compound	space group	case	method	result	measured
Mg<sub>2</sub>ZnSeS<sub>2</sub>	Cmc2<sub>1</sub>, orthorhombic	-	r²SCAN	formation energy -1.37 eV per atom	-
KZnP	P63/mmc	-	LAK	calculated density 3.05 g cm⁻³; signed distance to the hull of all other phases (positive above) -121 meV per atom	-
Ho2GaSi	P21/m	-	r²SCAN	formation energy -0.85 eV per atom	-
MgInAlTe<sub>4</sub>	I-4, tetragonal	-	r2SCAN+rVV10	rigidity modulus 16 GPa; modulus of elasticity 41 GPa	-
hexagonal UPt<sub>3</sub>	-	spin-paired calculation	r²SCAN	V/N 17.6 Å³ per atom	UPt3 (P63/mmc): volume = 17.62 Å³/atom (diffraction)
SbAs<sub>3</sub>Te<sub>6</sub>	Cm, monoclinic	-	HSE06	calculated minimum vertical gap between the valence and conduction bands 0.74 eV	-
WAl<sub>4</sub>	Cm, monoclinic	(021) face	r²SCAN	surface formation energy 1.55 J m-2	-
NaAlTiO<sub>4</sub>	Pmc2<sub>1</sub>, orthorhombic	-	r²SCAN	compression modulus 170 GPa	-